Simulation summary

tetragonal Gd2Ag2In (#127), on the lattice of Gd2Ni2In
functional: PBEsol
calculated band gap: 0.00 eV

tetragonal ordered In0.75Al0.25As0.5Sb0.5 (#115)
functional: GW (G0W0 from r2SCAN)
calculated band gap: 0.64 eV

tetragonal HfRhPdZn (#119)
functional: HSE06
calculated band gap: 0.00 eV

alpha-tellurium dioxide, -2% uniaxial strain along [001]
functional: HSE06
calculated band gap: 4.14 eV
measured: unstrained TeO2 (P41212): band gap = 3.58 eV (powder, 295 K, diffuse reflectance)

monoclinic ordered Sn0.5Ge0.5S0.5Se1.5 (#11), +3% biaxial strain in the (100) plane
functional: r2SCAN+D3(BJ)
calculated band gap: 0.32 eV

Mg2YAsO6 (R3), R3 order with 46% unlike pairs
functional: mBJ
calculated band gap: 5.66 eV

tetragonal Cs4KCuO2Te (#123)
functional: WC
calculated band gap: 0.82 eV

triclinic SrCaIrAuIn4 (#1), +2% biaxial strain in the (001) plane, other dimensions held
functional: HSE12
calculated band gap: 0.00 eV

vanadium(III) chloride, sheet
functional: HSE06
remark: doubtful: the cells may be in different spin or electronic states, so their differences needn't come from the stated change
calculated band gap: 2.62 eV

orthorhombic Mn2Li3Au3 (#47)
functional: SOGGA11
remark: not the ground state; doubtful: it relaxed to a cell whose proportions differ from the given one's by over 8%
calculated band gap: 0.00 eV

ferberite (iron(II) tungstate), +2.25% biaxial strain in the (001) plane
functional: PBEsol+DMFT
calculated band gap: 1.51 eV

cubic Ga4P3N (#221)
functional: r2SCAN
calculated band gap: 0.00 eV

MgSn5Te6 (C2/m)
functional: HSE06
calculated band gap: 0.43 eV

trigonal MgBi2O6 (#162)
functional: HSE06
calculated band gap: 1.75 eV
measured: MgBi2O6 (trirutile, P42/mnm): band gap = 1.66 eV (powder, UV-Vis diffuse reflectance)

orthorhombic Al2STe2 (#44)
functional: LDA
calculated band gap: 1.94 eV

tetragonal CeLi2Au3 (#123)
functional: HSEsol
calculated band gap: 0.00 eV

rutile stannic oxide, -0.8% uniaxial strain along [110]
functional: HSE06
calculated band gap: 2.97 eV
measured: unstrained SnO2 (P42/mnm): band gap = 3.5 eV (approximate)

tetragonal ScPd6Bi (#123)
functional: AM05
calculated band gap: 0.00 eV

tetragonal ordered KLiSe0.5Te0.5 (#99)
functional: PBEsol
calculated band gap: 2.38 eV

monoclinic MnPd4Pt (#12)
functional: rVV10
calculated band gap: 0.00 eV

tetragonal Mn2PtPdNi2 (#123), at 2 GPa
functional: HSE06
calculated band gap: 0.00 eV

tetragonal ScNiGa5 (#123)
functional: HSE06
calculated band gap: 0.00 eV

Ca2NiO3Br (P4/nmm)
functional: HSE06+D3(BJ)
remark: doubtful
calculated band gap: 0.20 eV

rhombohedral ordered Hg0.4Zn0.6S (#160), -1% uniaxial strain along [1-100]
functional: HSE06
calculated band gap: 1.59 eV